Calculated properties

formula	space group	system	experimental value	method	remark	result
scandium nickel germanide (ScNi6Ge4)	P-6m2	substitutional In on the Ge site (InGe) (9-fold site), 1 in 12	-	PBEsol	doubtful: the average over energy may be far from the value at the Fermi level itself, and can even change the other way	D(E) averaged from about 0.4 eV below to about 0.4 eV above E_F 0.511 states/eV per atom
intermetallic MoPt6Ni5	Immm	-	-	PBEsol	-	D(E) averaged from about 0.4 eV below to about 0.4 eV above E_F 1.271 states/eV per atom; spin polarization around the Fermi energy -20.63 %; shear modulus (VRH average) 110.2 GPa; isotropic Young's modulus in the Voigt–Reuss–Hill (VRH) scheme 289.7 GPa; maximum local spin moment 0.447 μ_B; isotropic Poisson ratio (VRH) 0.315
scheelite-type strontium molybdate	I41/a	substitutional Ba on the Sr site (BaSr), 1 in 8	-	r²SCAN	-	substitution energy 0.24 eV
lanthanum iridium antimonide (LaIrSb)	P-62m	-	-	r²SCAN	-	lowest zone-center optical phonon frequency (negative if imaginary) 43.21 1/cm
intermetallic BaScAu	P4/nmm	(101) face, 12.1 Å film	-	r2SCAN+SOC	-	work function φ 3.03 eV
intermetallic Rh7Al	Fm-3m	neutral Rh vacancy (VRh) (next to 2 Al and 10 Rh), 32-atom cell, Al-rich	-	LAK	doubtful: it includes the strain energy of another functional's geometry	formation enthalpy 1.14 eV
intermetallic La3Pt2NiIn3	P-62m	-	-	PBEsol	-	D(E) averaged from about 0.4 eV below to about 0.4 eV above E_F 0.682 states/eV per atom
Sc2Y2As2BiSb	Pm	-	-	HSE06	-	calculated energy band gap 0.00 eV
Sc3IrGa5	P-62m	(10-10) surface, 11.4 Å film	-	r²SCAN	-	D(E) averaged from about 0.2 eV below to about 0.2 eV above E_F 0.518 states/eV per atom
intermetallic Ti4MnIr	P4/mmm	(110) face, 8.5 Å film	-	PBEsol	-	work function φ 4.27 eV
YSc3In2N6	P3m1	P substituting for N (site 1 of 6), 1 in 24	-	r2SCAN+rVV10	doubtful: it includes the strain energy of another functional's geometry	substitution energy 2.81 eV
HgI2	I41/amd	sheet, 2 layers	bulk HgI2 (red tetragonal, P42/nmc): band gap 2.1 eV (300 K)	HSE06+D3	-	calculated energy band gap 2.55 eV
Hf11WO3	P1	close pair	-	PBEsol	doubtful: the cells may differ in a second way, such as a distortion that only some of them made, so their differences needn't come from the stated change	D(E) averaged from about 0.4 eV below to about 0.4 eV above E_F 0.682 states/eV per atom
intermetallic Sc2HfIr3	P4/mmm	(110) face, 4.4 Å film	-	r²SCAN	-	γ_surf 1.85 J m-2
wurtzite-derived Mg2PN3	-	substitutional Sb on the Mg site (SbMg), 12.5% Sb	undoped Mg2PN3 (Cmc21): band gap 5.0 eV (powder, diffuse reflectance)	LDA	doubtful	calculated maximum bandgap in the neighbourhood of the Fermi energy 0.915 eV
Ba2ZrSnO6	Fm-3m	neutral Zr-on-Sn antisite, 40-atom cell, from the pure elements	-	PBEsol	-	formation enthalpy -5.08 eV